Simulation summary

When LaFeCoSi2 (space group I-4m2) is calculated with r2SCAN, the volume is 16.4 A^3/atom.
When CsLi2F3 (space group #123) is calculated with r2SCAN, the ρ is 4.06 g cm⁻³, the decomposition energy ΔE_d (compound minus competing phases) is 60 meV atom⁻¹ and the cohesive energy (E_coh) is 4.09 eV atom⁻¹.
We ran optB86b-vdW on Cs2NaTlF6 (space group #225) and found that its volume is 18.4 A^3/atom.
When CuAlTe2 (space group #26) is calculated with r2SCAN+D4, the magnetic moment per atom is 0.00 Bohr magnetons per atom.
When the KSi3P3(010) surface (space group #31) is calculated with r2SCAN+rVV10, the surface energy is 0.44 J m-2.
When nitrogen-doped ZnSe containing 38 mol% ZnS, with a dopant concentration of 10^15.6 cm⁻³, after growth in 10^0 bar of hydrogen at 600 °C and anion share 0.35 followed by annealing at 600 °C is calculated with our DFT code (r2SCAN) (remark: hydrogen from H2 or its compound with the anion, whichever gives it the lower chemical potential; an upper limit), the log10 of the compensating charge density in e/cm³ is 12.
When CsSiN2H (space group #15) is calculated with r2SCAN+rVV10, the magnetic moment per atom is 0.00 Bohr magnetons per atom.
When ZnO grown in a hydrogen ambient (10^0 bar, 1300 °C, anion share 1) with Li at a doping level of 10^16 cm⁻³ and given a post-growth anneal at 800 °C is calculated with VASP (PBEsol) (remark: hydrogen from H2 or its compound with the anion, whichever gives it the lower chemical potential), the E_F (T = 300 K) is 0.203 eV, the acceptor energy level is 0.234 eV, the log₁₀(solubility/cm⁻³) is 21.48 and the thermodynamic supersaturation is -2.25 eV.
When BaTh2Pt3 (space group #63) is calculated with PBE, the volume is 26.9 A^3/atom.
In experiments on LiBO2 (P21/c), the optical gap is 7.56 eV (vacuum-UV transmission cutoff). We ran HSE06 on tetragonal LiBO2 and found that its calculated band gap is 9.23 eV.
We ran HSE06 on LiCe3N3Te2 (space group #160) and found that its calculated direct gap E_g^dir is 1.01 eV.
When ordered BSe0.5S0.5 (space group #160) is calculated with rev-vdW-DF2, the ρ is 3.68 g cm⁻³.
When Al2O3: α-Al2O3 with 1 C and 1 N added, and 1 Al and 2 O removed, structure bc6945 is calculated with r2SCAN, the energy change from the start is -1.62 eV.
When NaNbO2 (space group P63/mmc) is calculated with r2SCAN+rVV10, the calculated band gap is 1.74 eV.
When Ag with 0.3% Sb, 25 nm grains and Σ5(310) boundaries is calculated with PBE segregation energy in McLean's isotherm, the solute concentration in the bulk of the grains is 0.100 at%.
When Mo2Au6AlC (space group #25) is calculated with r2SCAN, the ρ is 14.87 g cm⁻³, the decomposition energy ΔE_d (compound minus competing phases) is 108 meV atom⁻¹, the cohesive energy (E_coh) is 4.34 eV atom⁻¹ and the DOS at the Fermi level is 0.40 per eV per atom.
We ran HSE06 on YCuSe2 (space group P3m1) and found that its calculated band gap is 2.00 eV.
When ZnGa2GeN4 (space group #82) is calculated with HSE06, the magnetic moment per atom is 0.00 Bohr magnetons per atom.
When the MgTa2O6(110) surface (space group #136) is calculated with r2SCAN, the ionization potential is 7.95 eV.
We ran our DFT code (PBE-D3) on Be zeolitic imidazolate framework (position 2: F, positions 4 and 5: H) and found that its bulk modulus K is 9.53 GPa, its static dielectric constant is 2.05 and its D_i is 10.1 Å.
When BP grown in a hydrogen ambient (10^−2 bar, 1100 °C, anion share 1) with Be at a doping level of 10^16.5 cm⁻³ and given a post-growth anneal at 1100 °C is calculated with VASP (PBEsol), the log10 p (cm^-3) is 16.45, the acceptor energy level is 0.0710 eV, the log10 of the compensating charge density in e/cm³ is 15.29 and the thermodynamic supersaturation is -0.652 eV.
When Rb2SeCl6 (space group #225) is calculated with HSE06, the calculated band gap is 3.12 eV.
We ran our DFT code (PBEsol) on HfO2: polar orthorhombic HfO2 with 1 H added, in charge state +1, structure 107a22 and found that its energy change from the start is -0.67 eV.
Measurements on TaSe2 (P63/mmc) find a volume of 21.58 Å³/atom (diffraction). We ran r2SCAN+rVV10 on 2H-TaSe2 (space group P63/mmc) and found that its volume is 22.3 A^3/atom.